La2CdPtO6 (No. 148), under uniaxial strain of +2.4% in the [1-100] direction | GW (G0W0@r2SCAN) | calculated E_g: 3.37 eV
AgSbO2 (No. 28) | PBE0-1/3 | calculated E_g: 3.87 eV
TiNi6Ga (P4/mmm), +1.8% shear strain between [100] and [001] | HSE12s | calculated E_g: 0.00 eV
Cd2Pb2Se3Te (No. 156) | PBE0 | calculated E_g: 1.95 eV
TiSn3S2Se4Te2 (No. 156), same cell size and shape as TiMo3S2Se4Te2 | HSE06+D3(BJ) | calculated E_g: 0.00 eV
Ca2AgHgAs2 (No. 187), same cell size and shape as Ca2AgAuAs2 | r2SCAN meta-GGA | calculated E_g: 0.00 eV
P (No. 67) | sX-LDA | calculated E_g: 0.00 eV; vs expt.: P (black phosphorus (orthorhombic, layered), Cmce): band gap = 0.26 eV (77 K, scanning tunnelling spectroscopy)
SrCaBi4O8 (No. 8) | RS-DDH | calculated E_g: 4.11 eV
Sc6AlGaO (No. 131) | HSE03+SOC | calculated E_g: 0.00 eV
Mg2Zn2STe3 (R3m) | DFT (PBEsol) | calculated E_g: 0.42 eV
Hf2ZrVN4 (No. 47), under 6 GPa pressure | DFT-LDA | calculated E_g: 0.00 eV
MnPbTeO6 (No. 149) | HSE06 hybrid DFT (remark: not the ground state) | calculated E_g: 2.14 eV
C5H12Cl2N4OZn (No. 2), under 3 GPa pressure | optB88-vdW+U | calculated E_g: 4.19 eV
ordered ZnSe0.2Te0.8 (No. 82) | HSE06 hybrid DFT | calculated E_g: 2.14 eV
IrCuC4 (No. 65), same cell size and shape as IrCuO4 | HSE06 hybrid DFT | calculated E_g: 0.00 eV
Na4Y2ScInSe8 (C2/m) | B1WC | calculated E_g: 1.35 eV
infinite-layer CaCuO2, +1.8% [001]/[100] shear strain | rMS-RPBEl | calculated E_g: 0.00 eV; vs expt.: unstrained CaCuO2 (P4/mmm): band gap = 1.5 eV
InSb (Cmcm), at 4 GPa | AM05 | calculated E_g: 0.00 eV; vs expt.: InSb (ZnS type, F-43m) at ambient pressure: band gap = 0.17 eV (298 K)
Ba2SnTe3 (No. 15), +1.5% biaxial (001) strain at constant perpendicular cell length | r2SCAN meta-GGA | calculated E_g: 2.08 eV
Ag2BiGaSe4 (P1), P1 order | r2SCAN meta-GGA (remark: doubtful: the cells may differ in a second way, such as a distortion that only some of them made, so their differences needn't come from the stated change) | calculated E_g: 0.00 eV
Hf2Ge (No. 140), +0.8% (110) biaxial strain | HSE06 hybrid DFT | calculated E_g: 0.00 eV; vs expt.: unstrained Hf2Ge (I4/mcm): band gap = 0 eV (metallic, no gap)
BaPbAs (No. 11) | LAK | calculated E_g: 0.00 eV
In3Ga2P5 (P4/mmm) | HSE06 hybrid DFT | calculated E_g: 0.00 eV
Al2Ti2O7 (No. 15), under 3 GPa pressure | TM | calculated E_g: 3.44 eV
InBiS2 (R-3m) | optPBE-vdW | calculated E_g: 0.00 eV
CaVNO2 (No. 140) | DFT-LDA | calculated E_g: 0.00 eV
Si2C3 (R3m), at 6 GPa | r2SCAN meta-GGA | calculated E_g: 0.00 eV
MgZnPb4Sn2Se4S4 (No. 6), under 8 GPa pressure | HSE06 hybrid DFT | calculated E_g: 0.00 eV
VAs (No. 109) | HSE06 hybrid DFT | calculated E_g: 0.00 eV; vs expt.: VAs (Pnma): band gap = 0 eV (metallic, no gap)
IrAgCu2Ga4 (No. 156) | HSE06 hybrid DFT | calculated E_g: 0.00 eV
Hf3Zr2N4 (C2/m), at 5 GPa | MS-B86bl | calculated E_g: 0.00 eV
Ba3Mn2S6 (No. 139), NM calculation | r2SCAN meta-GGA | calculated E_g: 0.00 eV